{"formula": "TlZr2N MAX phase", "xc": "r²SCAN", "density [g/cm³]": 9.413, "mean distance to the nearest neighbour [Å]": 2.491, "lattice constant a [Å]": 3.317, "lattice constant c [Å]": 14.84, "mean distance from the Tl site to its 12 nearest neighbours [Å]": 3.224, "lab value": "density = 9.6 g/cm³ (M2AX (211 MAX phase), theoretical density from lattice parameters), a = 3.3, c = 14.71 Å (MAX phase)"}
{"formula": "Cr3PtAu4", "sg": "P2/m", "case": "+2.4% uniaxial strain along [100]", "xc": "GGA-PBEsol", "magnetic moment [μB per atom]": 0.00}
{"formula": "tetragonal V2Se", "sg": "P4/nmm", "case": "+2.4% uniaxial strain along [001]", "xc": "r2SCAN+D3(BJ)", "lattice constant a [Å]": 3.126, "lattice constant c [Å]": 9.715, "density [g/cm³]": 6.328, "mean distance to the nearest neighbour [Å]": 2.539, "shortest distance from Se to its first shell of neighbours [Å]": 2.507, "longest distance from Se to its first shell of neighbours [Å]": 2.634}
{"formula": "Mn3Sn", "sg": "Pm-3m", "xc": "GGA-PBEsol", "remark": "not the ground state", "volume [Å³ per atom]": 13.4, "lab value": "Mn3Sn (P63/mmc): volume = 15.77 Å³/atom (diffraction)"}
{"formula": "trigonal TaZrHfSe6", "sg": "P3m1", "case": "+0.5% biaxial strain in the (0001) plane", "xc": "rev-vdW-DF2", "volume [Å³ per atom]": 24.0}
{"formula": "tetragonal NbNa2CsO4", "sg": "I-42m", "xc": "DD-RSH-CAM", "computed smallest direct gap [eV]": 7.468}
{"formula": "monoclinic ordered Hf0.5Zr0.5Ti2MoC3", "sg": "Pm", "xc": "HSE", "computed band gap [eV]": 0.00}
{"formula": "zinc-blende GaN", "sg": "F-43m", "case": "-2.4% uniaxial strain along [110], other dimensions held", "xc": "GW (G0W0 from PBEsol)", "computed band gap [eV]": 2.99, "lab value": "unstrained GaN (zincblende, F-43m): band gap = 3.3 eV (low temperature)"}
{"formula": "Ni2AgCu5", "sg": "C2/m", "case": "+2% biaxial strain in the (010) plane, other dimensions held", "xc": "EAM (force field)", "energy relative to the unstrained cell [meV/atom]": 7.903, "mean in-plane stress, positive in tension [GPa]": 4.853}
{"formula": "MgVN2", "sg": "R-3m", "case": "spins ferromagnetic", "xc": "HISS", "largest spin moment on one atom [μB]": 0.900}
{"formula": "monoclinic AuMnSe4", "sg": "P2/m", "case": "spins parallel", "xc": "GGA-PBEsol", "lattice constant a [Å]": 4.896, "lattice constant b [Å]": 3.622, "lattice constant c [Å]": 7.020, "density [g/cm³]": 7.576, "mean distance to the nearest neighbour [Å]": 2.431}
{"formula": "tetragonal In3Y2Ce", "sg": "P4/mmm", "xc": "HSE", "remark": "doubtful: it includes the strain energy of another functional's geometry", "formation energy [eV per atom]": -0.69}
{"formula": "trigonal MoNb6TaC4", "sg": "P3m1", "xc": "r2SCAN+SOC", "remark": "doubtful: it includes the strain energy of another functional's geometry", "formation energy [eV per atom]": -0.58}
{"formula": "Pb4HgTe5", "sg": "I4/mmm", "case": "+2% biaxial strain in the (001) plane, other dimensions held", "xc": "r²SCAN", "energy relative to the unstrained cell [meV/atom]": 8.212, "mean in-plane stress, positive in tension [GPa]": 1.855}
{"formula": "TiIr5", "sg": "F-43m", "xc": "r²SCAN", "formation energy [eV per atom]": 0.12}
{"formula": "orthorhombic NiPt3Co4", "sg": "Immm", "xc": "EAM (force field)", "lowest optical phonon at the zone centre (negative if imaginary) [cm⁻¹]": 89.37}
{"formula": "orthorhombic Al6NiRhCo4", "sg": "Imm2", "case": "-0.5% uniaxial strain along [001]", "xc": "HSE", "magnetic moment [μB per atom]": 0.29}
{"formula": "trigonal ZnHgCd4Te6", "sg": "P3m1", "case": "+3% uniaxial strain along [0001], other dimensions held", "xc": "B3LYP", "computed band gap [eV]": 1.23}
{"formula": "tetragonal TiGeO4", "sg": "I-4", "xc": "r²SCAN", "electron effective mass [electron masses]": 1.97}
{"formula": "cubic In2Sc6N", "sg": "Fm-3m", "xc": "PET-OMat-S (machine-learned potential)", "remark": "without LO-TO splitting", "highest zone-center phonon [cm⁻¹]": 440}
{"formula": "trigonal Cd5PbSe4Te2", "sg": "P3m1", "xc": "PET-OMat-S (machine-learned potential)", "volume [Å³ per atom]": 33.7}
{"formula": "Pt3Au7", "sg": "Amm2", "case": "on the lattice of Pt3Pd7", "xc": "r²SCAN", "mean distance to the nearest neighbour [Å]": 2.756, "mean distance from the Au site to its 12 nearest neighbours [Å]": 2.775}
{"formula": "cubic Co", "sg": "Fm-3m", "xc": "CHGNet 0.3.0 (machine-learned potential)", "volume [Å³ per atom]": 10.8, "lab value": "volume = 11.13 Å³/atom (diffraction)"}
{"formula": "Zr2TiPtSe8", "sg": "P2/m", "case": "at 2 GPa", "xc": "rev-vdW-DF2", "volume [Å³ per atom]": 22.1}
{"formula": "tetragonal NiCo4RhCu2", "sg": "P4/mmm", "case": "on the lattice of Ir2RhCo4Ni", "xc": "rVV10", "density of states within about 0.2 eV of the Fermi level [states/eV per atom]": 1.572, "spin polarisation near the Fermi level [%]": -76.14, "largest spin moment on one atom [μB]": 1.804, "orbital moment of the most magnetic element [μB]": 0.128}
{"formula": "1T-VTe2", "case": "+0.5% uniaxial strain along [0001]", "xc": "rev-vdW-DF2+SOC", "density of states within about 0.2 eV of the Fermi level [states/eV per atom]": 0.742, "largest spin moment on one atom [μB]": 0.803, "largest orbital moment on one atom, in size [μB]": 0.011}
{"formula": "tetragonal CrAgNaO4", "sg": "I-4", "xc": "PET-MAD-S 1.6 (machine-learned potential)", "remark": "without LO-TO splitting", "highest zone-center phonon [cm⁻¹]": 875}
{"formula": "cubic InAgAuPd", "sg": "F-43m", "xc": "GGA-PBEsol", "formation energy [eV per atom]": -0.25}
{"formula": "monoclinic Hg6PbZnSe8", "sg": "Pm", "xc": "M05", "computed smallest direct gap [eV]": 2.090}
{"formula": "tetragonal BiIn2S", "sg": "P4/mmm", "xc": "GGA-PBEsol", "elastic Debye temperature [K]": 203.7}
{"formula": "Mn2N", "sg": "P63/mmc", "xc": "revTPSS", "density of states within about 0.2 eV of the Fermi level [states/eV per atom]": 0.873}
{"formula": "cubic SnSr6O8", "sg": "Fm-3m", "xc": "r²SCAN", "lattice constant a [Å]": 10.15, "density [g/cm³]": 4.900, "mean distance to the nearest neighbour [Å]": 2.352}